Relaxed structures from a DFT study of S on N's site in Si3N4 (P31c)

They can include metastable forms and reference structures, such as a clean host or a free molecule. Learned potentials proposed many of the starting structures, and made any amorphous part.

A periodic cell (N47SSi36, charge -3), relaxed in r2SCAN with forces of up to 0.14 eV/Å left:
84
Lattice="3.8763 -6.7139 5.6197 -7.7525 0 5.6197 -3.8763 -6.7139 -5.6197" pbc="T T T"
S -3.838 -6.722 -4.914
N -2.558 -8.931 -2.541
N -6.483 -6.76 -2.517
N -2.611 -4.457 -2.532
N -5.009 -9.355 -1.294
N -3.875 -6.711 -1.329
N -1.024 -6.374 -1.293
N -5.59 -4.413 -1.297
N -1.7 -11.112 -1.234
Si -3.544 -8.415 -1.235
N -8.792 -6.404 -1.227
Si -5.523 -6.153 -1.234
Si -2.568 -5.568 -1.228
N -1.15 -2.619 -1.229
Si -1.349 -9.937 -0.028
Si -6.134 -9.625 0.003
Si -7.931 -7.291 -0.03
Si -0.226 -7.216 0.002
Si -5.259 -3.301 -0.001
Si -2.344 -2.909 -0.023
N -2.642 -8.775 0.187
N -6.281 -6.748 0.195
N -2.706 -4.611 0.194
N -1.161 -10.636 1.542
N -5.542 -9.035 1.538
N -8.629 -7.115 1.55
N -1.038 -6.997 1.536
N -5.048 -4.106 1.537
N -1.847 -2.401 1.549
Si -2.56 -7.827 1.626
Si -5.5 -7.301 1.629
N -3.878 -6.713 1.603
Si -3.572 -5.014 1.63
Si 0.332 -11.548 1.684
Si -10.155 -7.967 1.664
Si -1.776 -0.645 1.707
N -3.886 -11.18 2.512
N -7.735 -4.475 2.511
N -0.01 -4.487 2.504
Si -4.192 -12.868 2.847
Si -2.319 -10.511 2.795
Si -5.246 -10.159 2.848
Si -7.941 -6.167 2.798
Si -0.218 -6.174 2.843
Si 1.601 -3.903 2.836
Si -6.171 -3.806 2.845
Si -1.373 -3.466 2.795
Si -9.049 -3.371 2.843
N -2.68 -8.829 3.023
N -6.305 -6.697 3.027
N -2.643 -4.625 3.028
N -6.479 -11.324 3.081
N 1.403 -6.664 3.072
N -6.56 -2.153 3.074
N -5.041 -9.265 4.334
N -1.077 -6.44 4.339
N -5.496 -4.435 4.329
N -3.873 -6.717 4.393
Si -3.557 -8.401 4.452
Si -5.491 -6.151 4.453
Si -2.574 -5.599 4.458
Si -6.533 -12.407 4.609
Si 2.361 -6.153 4.586
Si -7.475 -1.576 4.593
N -0.055 -8.977 5.29
N -7.749 -8.884 5.291
N -3.817 -2.275 5.292
Si -6.162 -9.516 5.639
Si -0.289 -7.286 5.639
Si -5.151 -3.343 5.634
N -2.654 -8.857 5.844
N -6.338 -6.702 5.847
N -2.635 -4.589 5.85
N -6.472 -11.138 5.883
N 1.28 -6.747 5.883
N -6.41 -2.272 5.874
N -3.872 -6.717 7.029
N -5.531 -8.955 7.18
N -1.103 -7.026 7.175
N -4.987 -4.161 7.181
Si -2.619 -7.861 7.303
Si -5.492 -7.226 7.315
Si -3.51 -5.061 7.318
N -3.905 -6.711 9.438

A periodic cell (N47SSi36, charge -2, atomic moments summing to 0.5 μB), relaxed in r2SCAN with forces of up to 0.35 eV/Å left:
84
Lattice="3.8763 -6.7139 5.6197 -7.7525 0 5.6197 -3.8763 -6.7139 -5.6197" pbc="T T T"
S -3.892 -6.816 -3.965
N -2.629 -4.53 -2.581
N -6.423 -6.693 -2.511
N -2.754 -8.83 -2.389
N -1.58 -11.062 -1.359
N -5.095 -9.328 -1.258
N -1.028 -6.377 -1.289
N -5.561 -4.383 -1.296
N -1.158 -2.601 -1.302
N -8.804 -6.397 -1.237
Si -5.533 -6.109 -1.157
Si -2.577 -5.593 -1.198
Si -3.658 -8.383 -1.078
N -3.917 -6.673 -1.092
Si -1.388 -9.94 -0.065
Si -6.204 -9.638 0.016
Si -7.962 -7.282 0.007
Si -0.229 -7.234 -0.008
Si -5.197 -3.273 -0.013
Si -2.288 -2.929 -0.021
N -6.327 -6.724 0.23
N -2.666 -4.603 0.194
N -2.676 -8.812 0.267
N -1.174 -10.691 1.514
N -5.566 -9.022 1.532
N -1.016 -6.998 1.535
N -5.008 -4.094 1.529
N -1.68 -2.425 1.511
Si 0.316 -11.538 1.633
Si -5.503 -7.286 1.65
N -8.702 -7.036 1.552
Si -3.531 -5.011 1.643
Si -2.091 -0.729 1.622
Si -9.864 -8.342 1.742
Si -2.544 -7.818 1.669
N -3.87 -6.708 1.675
N -3.883 -11.175 2.511
N -7.735 -4.471 2.493
N 0.086 -4.463 2.517
Si 1.735 -3.718 2.674
Si -4.159 -12.863 2.835
Si -2.316 -10.51 2.803
Si -5.242 -10.149 2.801
Si -7.947 -6.157 2.807
Si -0.18 -6.142 2.826
Si -6.148 -3.836 2.828
Si -1.276 -3.462 2.817
Si -9.077 -3.413 2.795
N -6.5 -11.331 2.999
N -2.666 -8.832 3.046
N -6.304 -6.677 3.037
N 1.438 -6.722 3.012
N -2.569 -4.637 3.017
N -6.52 -2.161 3.017
N -5.046 -9.305 4.322
N -1.004 -6.453 4.342
N -5.524 -4.404 4.336
Si 2.277 -6.072 4.382
Si -2.506 -5.62 4.444
Si -7.431 -1.686 4.426
Si -6.453 -12.288 4.459
Si -3.556 -8.413 4.462
N -3.853 -6.715 4.476
Si -5.477 -6.115 4.465
N 0.021 -8.96 5.288
N -7.781 -8.909 5.275
N -3.89 -2.276 5.366
Si -6.2 -9.54 5.591
Si -0.166 -7.263 5.689
Si -5.249 -3.335 5.749
N -6.541 -11.222 5.809
N -2.623 -8.871 5.829
N -6.327 -6.78 5.799
N 1.418 -6.589 5.752
N -2.586 -4.62 5.836
N -6.527 -2.159 5.76
N -5.063 -4.555 6.997
N -5.576 -9.019 7.131
N -1.125 -6.937 7.147
Si -5.499 -7.271 7.243
Si -3.506 -5.146 7.21
Si -2.547 -7.893 7.253
N -3.847 -6.824 7.26
N -3.866 -6.7 10.012

A periodic cell (N47SSi36, charge -5), relaxed in r2SCAN with forces of up to 0.23 eV/Å left:
84
Lattice="3.8763 -6.7139 5.6197 -7.7525 0 5.6197 -3.8763 -6.7139 -5.6197" pbc="T T T"
Si -2.723 -7.679 -3.895
Si -3.59 -5.237 -3.888
N -6.546 -6.724 -2.654
N -2.543 -8.943 -2.574
N -2.528 -4.553 -2.587
S -3.997 -6.674 -2.057
N -1.625 -11.187 -1.293
N -5.011 -9.407 -1.287
N -8.843 -6.402 -1.282
Si -5.794 -6.032 -1.276
N -1.147 -2.6 -1.294
Si -3.339 -8.505 -1.074
Si -2.316 -5.651 -1.137
N -2.232 -7.258 -0.328
Si -6.173 -9.618 -0.058
Si -0.409 -7.23 -0.083
Si -5.293 -3.244 -0.057
Si -8.025 -7.29 0.001
Si -2.345 -2.888 -0.024
Si -1.35 -10.09 0.056
N -6.384 -6.713 0.169
N -2.677 -4.567 0.176
N -2.85 -9.346 0.409
Si -2.544 -7.812 1.372
N -5.645 -9.007 1.501
N -5.018 -4.036 1.487
N -1.848 -2.376 1.532
N -1.088 -10.746 1.615
Si -5.512 -7.27 1.56
N -8.68 -7.066 1.554
N -0.932 -7.096 1.63
N -3.92 -6.69 1.552
Si -3.565 -5.006 1.575
Si -1.454 -0.544 1.658
N -7.69 -4.361 2.284
N -3.967 -11.162 2.463
N 0.002 -4.504 2.499
Si -2.383 -10.437 2.69
Si -7.881 -6.048 2.691
Si -4.214 -12.851 2.763
Si -5.287 -10.119 2.786
Si -0.21 -6.19 2.832
Si 1.593 -3.864 2.815
Si -6.16 -3.772 2.764
Si -9.089 -3.422 2.762
Si -1.363 -3.442 2.787
N -2.757 -8.761 2.948
N -6.258 -6.611 2.928
N -6.547 -11.316 3.004
N 1.438 -6.697 3.021
N -2.65 -4.63 2.994
N -6.53 -2.09 3.014
N -1.914 -11.022 4.313
N -5.102 -9.298 4.314
N -8.347 -5.963 4.305
N -5.586 -4.366 4.31
Si -3.611 -8.384 4.378
N -3.918 -6.684 4.441
N -1.044 -6.389 4.356
Si -5.571 -6.116 4.43
Si -2.583 -5.598 4.416
Si -6.48 -12.278 4.479
Si 2.241 -6.18 4.467
Si -7.428 -1.698 4.474
N -0.055 -8.948 5.235
N -7.827 -8.949 5.265
N -3.881 -2.255 5.257
Si -6.265 -9.586 5.613
Si -0.235 -7.266 5.61
Si -5.25 -3.25 5.614
N -6.589 -11.267 5.826
N -2.691 -8.795 5.799
N -6.359 -6.777 5.793
N 1.389 -6.784 5.802
N -2.694 -4.589 5.812
N -6.481 -2.079 5.832
N -5.586 -9 7.119
N -1.121 -6.99 7.094
N -5.055 -4.135 7.107
Si -2.62 -7.823 7.224
Si -5.562 -7.285 7.215
Si -3.587 -5.021 7.232
N -3.921 -6.708 7.255
N -3.878 -6.725 10.089

A periodic cell (N47SSi36, charge -4, atomic moments summing to 0.5 μB), relaxed in r2SCAN with forces of up to 0.21 eV/Å left:
84
Lattice="3.8763 -6.7139 5.6197 -7.7525 0 5.6197 -3.8763 -6.7139 -5.6197" pbc="T T T"
Si -2.745 -7.638 -3.932
Si -3.463 -5.189 -3.888
N -2.604 -8.912 -2.618
N -6.558 -6.749 -2.644
N -2.497 -4.53 -2.569
S -4.021 -6.597 -2.021
N -1.633 -11.179 -1.316
N -5.004 -9.382 -1.281
N -8.844 -6.401 -1.284
Si -5.829 -6.022 -1.264
N -1.141 -2.591 -1.286
Si -3.343 -8.526 -1.078
Si -2.308 -5.648 -1.119
N -2.266 -7.275 -0.347
Si -6.177 -9.61 -0.051
Si -0.404 -7.243 -0.082
Si -5.296 -3.246 -0.054
Si -8.038 -7.286 0.008
Si -2.351 -2.902 -0.037
Si -1.335 -10.123 0.05
N -6.394 -6.708 0.18
N -2.672 -4.575 0.185
N -2.821 -9.364 0.413
Si -2.545 -7.821 1.373
N -5.635 -9.004 1.5
N -5.013 -4.035 1.49
N -1.873 -2.411 1.539
N -1.086 -10.879 1.588
Si -5.512 -7.268 1.568
N -0.945 -7.086 1.613
N -8.711 -7.042 1.558
N -3.918 -6.695 1.559
Si -3.564 -5.01 1.586
Si -1.553 -0.65 1.672
N -7.681 -4.361 2.294
N -3.963 -11.176 2.451
N -0.001 -4.506 2.496
Si -2.379 -10.462 2.674
Si -7.879 -6.045 2.7
Si -4.228 -12.859 2.757
Si -5.278 -10.121 2.779
Si -0.214 -6.194 2.825
Si -6.152 -3.766 2.769
Si 1.58 -3.845 2.796
Si -1.362 -3.459 2.801
Si -9.053 -3.398 2.767
N -2.734 -8.778 2.939
N -6.262 -6.616 2.935
N -6.546 -11.306 3.005
N 1.43 -6.709 3.024
N -2.651 -4.63 3.007
N -6.536 -2.082 3.012
N -1.926 -11.021 4.312
N -5.09 -9.295 4.303
N -8.354 -5.977 4.314
N -5.59 -4.36 4.319
Si -3.597 -8.387 4.369
N -3.912 -6.688 4.438
N -1.038 -6.391 4.354
Si -5.566 -6.116 4.433
Si -2.58 -5.601 4.426
Si -6.474 -12.267 4.47
Si 2.234 -6.174 4.458
Si -7.429 -1.678 4.468
N -0.053 -8.954 5.226
N -7.823 -8.965 5.284
N -3.884 -2.246 5.263
Si -6.238 -9.566 5.609
Si -0.236 -7.272 5.606
Si -5.256 -3.237 5.615
N -6.547 -11.254 5.826
N -2.69 -8.796 5.795
N -6.358 -6.786 5.791
N 1.4 -6.789 5.813
N -2.69 -4.581 5.815
N -6.485 -2.045 5.832
N -5.566 -8.994 7.12
N -1.122 -6.996 7.087
N -5.058 -4.117 7.106
Si -2.625 -7.819 7.217
Si -5.558 -7.279 7.216
Si -3.589 -5.009 7.233
N -3.922 -6.697 7.258
N -3.881 -6.704 10.103

A periodic cell (N47SSi36, charge -1), relaxed in r2SCAN:
84
Lattice="3.8763 -6.7139 5.6197 -7.7525 0 5.6197 -3.8763 -6.7139 -5.6197" pbc="T T T"
N -3.867 -6.707 -3.973
N -2.637 -8.807 -2.564
N -6.315 -6.651 -2.612
N -2.592 -4.628 -2.588
N -5.344 -9.116 -1.459
N -1.43 -11.104 -1.321
N -8.774 -6.404 -1.265
N -0.986 -6.392 -1.262
N -5.531 -4.404 -1.254
N -1.15 -2.626 -1.297
Si -3.715 -8.477 -1.243
N -3.862 -6.749 -1.153
Si -5.497 -6.14 -1.164
Si -2.534 -5.626 -1.166
Si -6.263 -9.567 -0.038
Si -7.978 -7.247 0.013
Si -5.211 -3.266 0.008
Si -2.305 -2.896 -0.034
S -3.508 -10.055 0.112
Si -1.391 -9.916 0.087
Si -0.227 -7.248 0.052
N -6.326 -6.738 0.219
N -2.671 -4.584 0.197
N -8.776 -7.005 1.545
N -5.011 -4.097 1.535
N -1.684 -2.3 1.471
Si 0.343 -11.721 1.648
N -1.102 -10.801 1.589
N -5.694 -9.026 1.553
Si -2.379 -7.863 1.556
Si -10.306 -7.825 1.649
Si -5.479 -7.307 1.639
N -0.937 -6.87 1.59
N -3.833 -6.773 1.622
Si -3.554 -5.066 1.617
Si -1.626 -0.56 1.624
N -7.73 -4.473 2.483
N -3.868 -11.171 2.603
N 0.025 -4.381 2.617
Si -4.089 -12.858 2.831
Si -2.272 -10.52 2.839
Si -5.242 -10.135 2.821
Si -7.95 -6.159 2.819
Si -6.159 -3.825 2.808
Si -9.086 -3.449 2.798
Si -1.415 -3.408 2.772
Si -0.166 -6.074 2.872
Si 1.639 -3.79 2.881
N -6.481 -11.329 3.014
N -2.617 -8.831 3.025
N -6.301 -6.674 3.018
N 1.466 -6.646 3.041
N -2.626 -4.628 2.991
N -6.523 -2.135 3.029
N -5.033 -9.3 4.342
Si -3.536 -8.404 4.43
N -3.86 -6.707 4.449
N -1.014 -6.386 4.366
Si 2.318 -6.091 4.448
Si -2.551 -5.584 4.438
N -5.574 -4.399 4.352
Si -6.425 -12.295 4.454
Si -5.492 -6.136 4.454
Si -7.428 -1.711 4.454
N -7.748 -8.926 5.33
N 0.008 -8.933 5.303
N -3.955 -2.215 5.321
Si -6.179 -9.585 5.621
Si -0.196 -7.238 5.623
Si -5.263 -3.276 5.639
N -6.509 -11.283 5.844
N -2.619 -8.82 5.84
N -6.307 -6.734 5.835
N 1.446 -6.695 5.819
N -2.71 -4.554 5.805
N -6.543 -2.13 5.864
N -5.558 -9.018 7.161
N -1.007 -7.005 7.161
N -5.039 -4.083 7.162
Si -2.543 -7.826 7.264
Si -5.497 -7.277 7.267
N -3.86 -6.706 7.266
Si -3.562 -4.997 7.258
N -3.835 -6.733 10.087

A periodic cell (N47SSi36, atomic moments summing to 0.5 μB), relaxed in r2SCAN with forces of up to 0.17 eV/Å left:
84
Lattice="3.8763 -6.7139 5.6197 -7.7525 0 5.6197 -3.8763 -6.7139 -5.6197" pbc="T T T"
N -3.868 -6.741 -3.97
N -2.634 -8.836 -2.594
N -6.325 -6.666 -2.606
N -2.597 -4.627 -2.584
N -1.499 -11.19 -1.361
N -5.252 -9.195 -1.417
Si -3.717 -8.395 -1.34
N -8.774 -6.389 -1.268
N -1.012 -6.401 -1.26
N -5.555 -4.39 -1.252
N -1.16 -2.63 -1.291
N -3.884 -6.707 -1.172
Si -5.522 -6.119 -1.164
Si -2.543 -5.61 -1.15
Si -1.198 -10.171 -0.006
Si -6.249 -9.576 -0.033
Si -7.983 -7.251 0.003
Si -5.227 -3.258 0.013
Si -2.315 -2.896 -0.026
Si -0.267 -7.25 0.058
N -6.338 -6.734 0.215
N -2.679 -4.581 0.213
S -3.186 -9.56 0.287
N -5.644 -9.029 1.532
N -8.788 -7.008 1.531
N -5.033 -4.085 1.537
N -1.691 -2.315 1.489
N -1.109 -10.865 1.59
Si -10.301 -7.847 1.621
Si -5.517 -7.296 1.643
N -0.965 -6.91 1.61
Si -3.578 -5.023 1.634
Si -1.635 -0.579 1.632
Si 0.352 -11.766 1.671
Si -2.484 -7.756 1.654
N -3.894 -6.716 1.658
N -7.744 -4.483 2.485
N -3.868 -11.162 2.563
N 0.016 -4.424 2.602
Si -4.093 -12.853 2.821
Si -2.279 -10.515 2.842
Si -5.247 -10.145 2.814
Si -7.974 -6.166 2.82
Si -6.177 -3.831 2.809
Si 1.616 -3.82 2.83
Si -9.092 -3.453 2.803
Si -1.406 -3.439 2.772
Si -0.177 -6.113 2.889
N -6.498 -11.325 3.016
N -6.336 -6.699 3.028
N 1.441 -6.707 3.039
N -2.639 -4.623 3.01
N -6.533 -2.144 3.03
N -2.614 -8.816 3.055
N -5.052 -9.309 4.339
N -5.579 -4.413 4.344
Si -6.435 -12.311 4.443
N -1.021 -6.381 4.384
Si 2.296 -6.185 4.435
Si -2.566 -5.591 4.449
Si -3.554 -8.405 4.454
N -3.881 -6.71 4.464
Si -5.519 -6.149 4.456
Si -7.431 -1.732 4.452
N -0.004 -8.938 5.309
N -3.937 -2.221 5.305
N -7.79 -8.941 5.352
Si -6.186 -9.583 5.626
Si -0.214 -7.25 5.637
Si -5.251 -3.288 5.618
N -6.582 -11.281 5.824
N -6.338 -6.758 5.838
N 1.435 -6.721 5.827
N -2.689 -4.558 5.816
N -6.535 -2.149 5.849
N -2.637 -8.822 5.851
N -5.038 -4.099 7.143
N -5.563 -9.035 7.155
N -1.021 -7.008 7.169
Si -2.555 -7.83 7.272
Si -5.508 -7.297 7.259
N -3.875 -6.712 7.269
Si -3.563 -5.01 7.253
N -3.839 -6.754 10.086
